Compound  Space group  System  observed  Functional  Remark  Volume [Å³/atom]
IrPtAl2  P4/mmm  -  -  WC  -  14.0
cubic Rb2MnF6  -  under biaxial strain of +1.6% in the (111) plane  unstrained Rb2MnF6 (Fm-3m): volume = 16.64 Å³/atom (diffraction)  PET-OMat-S+D3(BJ) (machine-learned potential)  -  17.8
body-centered tetragonal In  -  -  volume = 26.02 Å³/atom (diffraction)  WC  -  25.8
RbSb2  C2/m  -  -  r2SCAN  -  41.5
Li2CoTiO4  P1  Cm site ordering  -  MACE-MPA-0 (machine-learned potential)  -  9.2
B2NP  R3m  under biaxial strain of -2.4% in the (0001) plane  -  GFN1-xTB (tight binding)  -  8.6
YVSe2Te2  P-6m2  -  -  PBE+D3(BJ)  not the ground state  25.3
BaPbLaPO6  F-43m  -  -  CHGNet 0.3.0 (machine-learned potential)  -  14.0
TiSiC2  P3m1  under biaxial strain of +2% in the (0001) plane  -  PET-OMat-S (machine-learned potential)  -  12.1
Cd2Hg2SeTe3  Cm  -  -  PBE  -  35.0
Ti3WIrCu5  Amm2  at a pressure of 8 GPa  -  r2SCAN  -  13.2
quartz (SiO2)  P3121  under biaxial strain of +2.4% in the (0001) plane  unstrained SiO2 (P3221): volume = 12.55 Å³/atom (diffraction)  non-SCC DFTB (tight binding)  -  12.9
GeSc2Se2Te2  C2  Imm2 site ordering  -  PBEsol  -  25.4
2H-WSSe  -  -  -  PBE+D3(BJ)  -  18.6
InGaTe2  P-6m2  -  -  r2SCAN+D3(BJ)  -  32.9
TaWO5  Amm2  -  -  PET-OMat-S (machine-learned potential)  -  14.2
TaWMoAs3  Amm2  -  -  PET-MAD-S 1.6 (machine-learned potential)  -  16.6
NbWMo2S8  Cm  -  -  GFN1-xTB (tight binding)  -  16.9
RhCuAl2  P4/mmm  -2% biaxial strain in the (001) plane  -  PET-OMAD-S (machine-learned potential)  -  12.9
TiMoN  I41md  -1.6% biaxial strain in the (001) plane  -  PBE  -  12.1
rhombohedral Ba2BiTaO6  -  under biaxial strain of -3% in the (0001) plane  -  PBE  -  15.8
MnFeNi6  P4/mmm  -  -  MACE-MPA-0 (machine-learned potential)  -  11.3
Mo4S3Te5  Pm  -  -  PBE+D3(BJ)  -  21.6
Ag9InSn2  P-6m2  -  -  PET-OMat-S (machine-learned potential)  -  19.8
Al3As2Sb  I-4m2  -  -  SevenNet-l3i5 (machine-learned potential)  -  26.0
anti-K2NiF4-type Sr4P2O  -  -  -  PBE  -  26.8
PdAu  R-3m  -  -  r2SCAN  -  16.2
Pb2SSe  P-3m1  -  -  SevenNet-l3i5 (machine-learned potential)  -  35.2
Sn4Ge3Si5  Cm  under biaxial strain of +3% in the (100) plane  -  GFN1-xTB (tight binding)  -  27.3
Sc2ZnSnO6  P-6m2  at a pressure of 8 GPa  -  PBEsol  -  11.5
Sc2InGaO6  R3  under biaxial strain of +1.5% in the (0001) plane  -  MACE-MPA-0 (machine-learned potential)  -  12.0
RuSi2  Fm-3m  -  -  r2SCAN  -  14.9